Al<sub>5</sub>N<sub>2</sub>As<sub>3</sub> (space group I-4m2), on the lattice of Ga5N2As3 | DFT-PBEsol | calculated E<sub>g</sub>^dir 0.953 eV
wurtzite boron nitride, -1.2% uniaxial strain along [11-20] | DD-r2SCANH | calculated E<sub>g</sub>^dir 10.83 eV [measured: BN (hexagonal (h-BN), P63/mmc): smallest direct gap = 6.4 eV (film, 300 K, photocurrent spectroscopy)]